formula, symmetry, system, functional, theoretical lowest direct band-gap energy E_dir [eV], experiment
Na2CsS3, "Amm2, #38", -, SCAN, 2.052, -
Ga2AlN3, "Imm2, #44", "ε_[010] = +1%, uniaxial", r2SCAN, 2.905, "Ga2AlN3 (alloy, P63mc): band gap = 4.09 eV (film, photoluminescence peak)"
2H-WSe2, P63/mmc, "+2.4% biaxial strain in the (0001) plane, other dimensions held", r2SCAN+rVV10, 1.342, "unstrained WSe2 (2H, P63/mmc): smallest direct gap = 1.73 eV"
10H-ZnS, P63mc, started as P63mc (form 1), PBE0@PBE, 3.916, "ZnS (β, zincblende, F-43m): band gap = 3.84 eV"